Computed values

| compound | symmetry | method | volume [Å³/atom] | lab value |
|---|---|---|---|---|
| SnC | P-6m2 | MACE-MPA-0 (machine-learned potential) | 14.0 | - |
| K2NaScF6 | P4/mmm | PBE | 16.1 | K2NaScF6 (Fm-3m): volume = 15.20 Å³/atom (diffraction) |